[r2SCAN+U] V2OF5 (#1): volume = 12.5 Å³ per atom
[DFT (r2SCAN)] holmium magnesium nickel arsenide HoMgNi2As2 (#164): volume = 16.0 Å³ per atom
[DFT (r2SCAN)] hafnium germanide Hf3Ge2 (#127): volume = 18.7 Å³ per atom
[r2SCAN+U+rVV10] Co2P2O7 (cobalt pyrophosphate) (#12): volume = 10.7 Å³ per atom [experimental value: volume = 11.36 Å³/atom (298 K, diffraction)]
[DFT (r2SCAN)] LiC5H3O4N2·H2O (#1): volume = 9.7 Å³ per atom [experimental value: volume = 9.52 Å³/atom (110 K, diffraction)]
[r2SCAN+U] titanium vanadium oxide TiV2O6 (#136): volume = 10.0 Å³ per atom
[DFT (r2SCAN)] Al2GeTe (I-42d): volume = 26.7 Å³ per atom
[DFT (r2SCAN)] zirconium nickel phosphide Zr2Ni12P7 (#174): volume = 11.8 Å³ per atom [experimental value: volume = 11.93 Å³/atom (diffraction)]